{"formula": "orthorhombic AlCdCuTe3", "sg": "C2221, no. 20", "xc": "a calculation of effective masses (r2SCAN on HSE06's structure, without spin-orbit coupling)", "smallest principal value of the conduction-band effective mass tensor [m₀]": 0.13, "m*e along the heaviest axis [m₀]": 0.14, "DOS effective mass of electrons mde [m₀]": 0.13, "CB to CB+1 separation ΔE at the CBM k-point [eV]": 0.67, "minimum energy separation to the next conduction band for states near the CBM [eV]": 0.58, "magnitude of the exchange splitting of the conduction band edge [eV]": 0.00}
{"formula": "InZr4S8", "sg": "R-3m", "xc": "DFT-r2SCAN", "mean atomic volume [A^3/atom]": 27}
{"formula": "monoclinic ordered Ga0.75Al0.25N", "sg": "Pm, no. 6", "case": "bismuth at the aluminum position", "xc": "the study of a defect in HSE06 (with r2SCAN's lattice and size correction)", "donor level below the CBM (HSE06) [eV]": 1.61, "deepest defect level from the nearest band edge (HSE06) [eV]": 1.61}
{"formula": "hexagonal GeY2", "sg": "P-62m, no. 189", "case": "compare: mixture", "xc": "PBEsol against the same mixture relaxed again", "ΔE vs. competing-phase mixture (PBEsol) [meV/atom]": 86}
{"formula": "Al2MnO4 spinel", "sg": "Fd-3m, no. 227", "observed": "shear modulus = 88.7 GPa (single crystal, Brillouin scattering)", "xc": "r2SCAN+U", "shear modulus μ [GPa]": 84, "Young modulus [GPa]": 222}
{"formula": "hcp Cd", "sg": "P63/mmc", "observed": "volume = 21.59 Å³/atom (diffraction)", "xc": "DFT-PBEsol", "mean atomic volume [A^3/atom]": 21}
{"formula": "monoclinic ClO8Pb2Se2V", "sg": "P21, no. 4", "xc": "DFT-r2SCAN", "bulk modulus B [GPa]": 41}
{"formula": "orthorhombic Ca3Cu4", "sg": "Cmcm, no. 63", "xc": "DFT-r2SCAN", "mean atomic volume [A^3/atom]": 21}
{"formula": "rhombohedral NbTa6", "sg": "R-3, no. 148", "xc": "r2SCAN+rVV10", "shear modulus μ [GPa]": 64, "Young modulus [GPa]": 174}
{"formula": "nadorite (ClO2PbSb)", "case": "(130) surface plane", "xc": "band alignment in G0W0 (on r2SCAN's bands)", "remark": "about 0.9 eV more on a face of like energy", "IP (G0W0) [eV]": 6.59, "depth of the G0W0 conduction band minimum below the vacuum level at the most stable surface [eV]": 3.27}
{"formula": "orthorhombic La2STe2", "sg": "Cmc21, no. 36", "xc": "DFT-HSE06", "calculated Eg^dir [eV]": 1.85, "calculated E_gap with SO coupling [eV]": 1.65}
{"formula": "triclinic NbPb15Te24", "sg": "P1, no. 1", "xc": "r2SCAN+rVV10", "shear modulus μ [GPa]": 13, "Young modulus [GPa]": 33}
{"formula": "trigonal FIn18N17Ti36", "sg": "P-3m1, no. 164", "case": "spin polarisation off", "xc": "DFT-r2SCAN", "mean atomic volume [A^3/atom]": 14}
{"formula": "tetragonal In2SnTe", "sg": "I-42d, no. 122", "xc": "derived from HSE06, and from the study of doping limits (r2SCAN+rVV10, against HSE06's band edges)", "Fermi energy range ΔEF between the two doping limits [eV]": 0.65}
{"formula": "Ca4PdCu3", "sg": "Pmm2", "xc": "DFT (LDA)", "shear modulus μ [GPa]": 23, "Young modulus [GPa]": 61}
{"formula": "nevskite (BiSe)", "observed": "BiSe (Fm-3m): volume = 26.87 Å³/atom (diffraction)", "xc": "r2SCAN+rVV10", "mean atomic volume [A^3/atom]": 30}
{"formula": "monoclinic C3Li4", "sg": "C2/m, no. 12", "xc": "DFT-r2SCAN", "mean atomic volume [A^3/atom]": 10}
{"formula": "rhombohedral RbSbTe2", "sg": "R-3m, no. 166", "xc": "G0W0 with spin-orbit coupling", "calculated E_gap [eV]": 1.1}
{"formula": "(110)-oriented tetragonal ordered Mg0.25Zn0.75Se surface", "sg": "I-42m, no. 121", "xc": "r2SCAN+rVV10", "surface energy per unit area [J/m²]": 0.6}
{"formula": "orthorhombic Cu3PS2Se2", "sg": "Pmn21, no. 31", "case": "nickel at the copper position", "xc": "the study of a defect (r2SCAN, against HSE06's band edges)", "defect formation energy for a midgap Fermi level, minimized over the allowed atomic chemical potentials [eV]": 0.72}
{"formula": "hexagonal AuK5P2", "sg": "P63/mmc, no. 194", "xc": "DFT-HSE06", "calculated E_gap [eV]": 1.2}
{"formula": "tetragonal ordered Hg0.25Zn0.75S", "sg": "I-42m, no. 121", "xc": "DFT-HSE06", "calculated E_gap [eV]": 2.4}
{"formula": "monoclinic Ga5Pd13", "sg": "C2/m, no. 12", "xc": "DFT-r2SCAN", "net magnetic moment μ [μB/atom]": 0.0}
{"formula": "Cu2CdSiSe4", "sg": "I-42m", "xc": "DFT-HSE06", "calculated E_gap [eV]": 1.6}